Computed values

| crystal | symmetry | case | theory | remark | result | experimental value |
|---|---|---|---|---|---|---|
| InGa3S4 | P3m1 | - | DFT (LDA) | - | computed smallest direct gap 1.058 eV | - |
| ordered SrHf0.5Ti0.5O3 | Pmm2 | - | DFT-PBEsol | - | formation energy -3.36 eV/atom | - |
| ScFe6Ge6 | P6/mmm | spins ferromagnetic | DFT-PBEsol | - | density of states within about 0.4 eV of the Fermi level 0.802 states/eV per atom; spin polarisation near the Fermi level -24.57 %; largest spin moment on one atom 1.942 μB | ScFe6Ge6 (P6/mmm): ordered moment 1.52 μB (for Fe, 2 K, powder neutron diffraction) |
| CaMnSnO4 | Imma | - | DFT-PBE | - | lattice constant a 6.459 Å; lattice constant b 6.495 Å; lattice constant c 9.401 Å; density 4.678 g/cm³; mean distance to the nearest neighbour 2.136 Å; shortest distance from Mn to its first shell of neighbours 2.191 Å | - |
| CrNbO4 | Cmmm | spins ferromagnetic | DFT-r2SCAN | - | largest spin moment on one atom 2.415 μB | - |
| TaSi5C5Sn | P3 | +1.5% uniaxial strain along [11-20] | DFT-PBE | - | computed band gap 0.00 eV | - |
| Al2Cu | P-3m1 | -1% biaxial strain in the (0001) plane | DFT-PBEsol | - | density of states within about 0.2 eV of the Fermi level 0.220 states/eV per atom; mean Fermi velocity 10.80 10⁵ m/s; energy relative to the unstrained cell 1.938 meV/atom; mean in-plane stress, positive in tension -2.106 GPa | - |
| low quartz (SiO2) | - | at 8 GPa | DFT-PBEsol | - | lattice constant a 4.644 Å; lattice constant c 5.236 Å; density 3.061 g/cm³; mean distance to the nearest neighbour 1.608 Å; shortest distance from Si to its first shell of neighbours 1.608 Å; longest distance from Si to its first shell of neighbours 1.617 Å | SiO2 (P3221) at ambient pressure: a = 4.912, c = 5.404 Å (diffraction); SiO2 (α-quartz (low quartz), P3121) at ambient pressure: density 2.65 g/cm³ |
| MnS | P63/mmc | -2.4% uniaxial strain along [11-20] | DFT-PBE | - | largest spin moment on one atom 3.760 μB | unstrained MnS (α, Fm-3m): ordered moment 5 μB (for Mn, low temperature, neutron diffraction) |
| Mg7V | I4/mmm | - | PET-OMat-S (machine-learned potential) | doubtful | bulk modulus 47 GPa | - |
| CdAuAlO4 | R3m | - | MACE-MPA-0 (machine-learned potential) | - | formation energy -1.33 eV/atom | - |
| Nb2WVO8 | Cmm2 | - | PET-OMat-S (machine-learned potential) | not the ground state; doubtful: it relaxed to a cell whose proportions differ from the given one's by over 8% | volume 12.2 Å³/atom | - |
| ordered Ga0.75Al0.25N | Cm | -3% biaxial strain in the (010) plane | HSE06@PBE | - | computed band gap 3.72 eV | Ga0.75Al0.25N (alloy, P63mc): band gap 3.95 eV (film, 106 nm, 300 K, spectroscopic ellipsometry) |
| ZrTi2N3 | P2/m | - | DFT-PBEsol | - | formation energy -1.90 eV/atom | - |
| AgLi3H8N4 | I-4 | +3% biaxial strain in the (001) plane, other dimensions held | AM05 | - | hole mass (harmonic mean over directions) 2.646 m_e; energy relative to the unstrained cell 2.314 meV/atom; mean in-plane stress, positive in tension 1.303 GPa | - |
| V2NPO | P2/m | - | PET-OMAD-S (machine-learned potential) | - | volume 14.3 Å³/atom | - |